Simulation summary

[N12] SrCu2Se2 [P-3m1], (11-20) surface, 4.1 Å film (remark: doubtful: it includes the strain energy of another functional's geometry): specific surface energy = 0.25 J/m^2
[DFT-PBEsol] Co2FeSi [Fm-3m], Ge substituting for Co, 1 in 16: substitutional energy = 2.43 eV
[WC] cubic ordered Hf0.75Ti0.25O2 [P-43m], P atom occupying an O lattice site (3-fold site), 1 in every 16 substituted (remark: doubtful: it includes the strain energy of another functional's geometry): substitutional energy = 8.53 eV
[DFT-HSE06] monoclinic Sn3InAg [C2/m], (100) facet, 9.2 Å thick film (remark: doubtful): D(E) averaged from about 0.2 eV below to about 0.2 eV above EF = 0.324 states/eV per atom
[DFT-r2SCAN] Al, slab cut parallel to the (0001) plane, thickness ≈ 14 Å, Ag substituted for the outermost Al (remark: doubtful): D(E) averaged from about 0.2 eV below to about 0.2 eV above EF = 0.464 states/eV per atom
[DFT-PBEsol] BaOsF6 [R-3m]: elastic stiffness c11 = 76.00 GPa, elastic stiffness c12 = 46.77 GPa, elastic stiffness c13 = 39.35 GPa, elastic stiffness c33 = 94.57 GPa, elastic stiffness c44 = 6.38 GPa, largest local spin magnetic moment μ_spin = 1.148 μ_B
[OFR2] cubic NbO [Pm-3m]: D(E) averaged from about 0.4 eV below to about 0.4 eV above EF = 0.392 states/eV per atom
[r2SCAN+rVV10] trigonal CoMg2Br6 [P-31m], free-standing 2D crystal, 1L nanosheet: cleavage energy = 0.19 J/m^2
[DFT-r2SCAN] orthorhombic GaHgZnV [Pmmm]: aggregate shear-wave velocity VS = 2.400 km/s, Debye temperature from elastic constants = 318.9 K
[PET-OMat-S (machine-learned potential)] trigonal SnIn6Ba2 [P-3m1]: volume per atom = 31.4 Å^3/atom
[DFT-r2SCAN] Cd4HgSeTe4 [Imm2], (100) surface, 6.8 Å film: electron affinity = 3.84 eV
[DFT-HSE06] tetragonal SnCdK2S4 [I-42m], (001) facet, 6.7 Å thick film: specific surface energy = 0.66 J/m^2
[DFT-HSE06] hexagonal RaO [P6_3/mmc], (11-20) facet, 3.9 Å thick film: mean nearest-neighbour distance = 2.616 Å, film thickness measured between the outermost atomic centers = 2.096 Å, shortest interatomic distance = 2.616 Å
[r2SCAN+rVV10] rhombohedral WV6O12 [R-3], (11-20) facet, 8.9 Å thick film: electron affinity = 3.66 eV
[DFT-PBEsol] Ni2AgSn4 [R-3m], (0001) surface, 8.8 Å film: D(E) averaged from about 0.2 eV below to about 0.2 eV above EF = 0.663 states/eV per atom
[DFT-r2SCAN] TiCr2 [Fd-3m], Sn substituting for Ti, 1 in 8: substitutional energy = 0.61 eV
[DFT-PBEsol] Sr2MgMoO6 [P-1], P substituting for O (site 1 of 3), 1 in 18: calculated largest gap near EF = 0.296 eV, calculated gap between the highest occupied and lowest unoccupied levels = 0.225 eV; vs measured: undoped Sr2MgMoO6 (P-1): optical gap = 2.7 eV (at room temperature, from the onset of optical absorption)
[DFT-r2SCAN] SnSb3Te6, Cl atom occupying a Te lattice site (site 3 of 6) in a sheet, 1 in every 12 substituted: unit-cell edge length a = 4.276 Å, length of lattice vector b = 7.408 Å, out-of-plane distance between the outermost atoms = 7.467 Å, doped-site bond distance d_avg, averaged over the 6 nearest neighbours = 3.189 Å, per-atom area change ΔA/A0 = -0.058 %
[HSEsol] ZrNCl, sheet: calculated largest gap near EF = 2.867 eV, calculated gap between the highest occupied and lowest unoccupied levels = 2.867 eV
[DFT-HSE06] monoclinic Ga2In2P3As [Pm], Pb atom occupying an In lattice site (site 1 of 4), 1 in every 8 substituted (remark: doubtful: it includes the strain energy of another functional's geometry): substitutional energy = 1.86 eV
[BLYP+D3(BJ)] rhombohedral BiLi2RbCl6 [R-3], (11-20) facet, 6.6 Å thick film (remark: doubtful: the cells may differ in a second way, such as a distortion that only some of them made, so their differences needn't come from the stated change): calculated minimum direct band gap = 3.414 eV
[DFT-PBEsol] tetragonal Ni2CoRuSi8 [I4/mmm], neutral Si vacancy (site 1 of 2), cell size N_atoms = 24 (remark: doubtful: it relaxed to a cell whose proportions differ from the given one's by over 8%): D(E) averaged from about 0.4 eV below to about 0.4 eV above EF = 0.352 states/eV per atom
[DFT-PBEsol] rhombohedral GaLaO3 [R-3c], Nd atom occupying a La lattice site, with 25% neodymium: unit-cell edge length a = 5.512 Å, unit-cell edge length c = 13.23 Å, doped-site bond distance d_avg, averaged over the 3 nearest neighbours = 2.337 Å, change in average atomic volume = -0.753 %
[DFT-r2SCAN] tetragonal AlFe3V2 [P4/mmm]: minimum optical phonon frequency ω_min at the Γ point (imaginary modes negative) = 155.3 cm⁻¹